1. Cl2 Cr1 (Pnnm): MS2 spin moment of Cr 3.36 μB; vs measured: ordered moment 3.68 μB (for Cr, 4.2 K)
2. Co1 P2 (P2$_{1}$/c): PBE0 calculated least direct gap 1.18 eV; vs measured: band gap 0.34 eV (powder, temperature dependence of resistivity)
3. C15b ZrNi$_{5}$: vdW-DF3-opt2 lattice constant a 6.653 Å; vs measured: a = 6.707 Å (AuBe5 type, powder)
4. cubic perovskite TlMnCl$_{3}$: RPBE elastic constant C33 42.3 GPa, elastic constant C44 14.3 GPa, elastic constant C66 14.3 GPa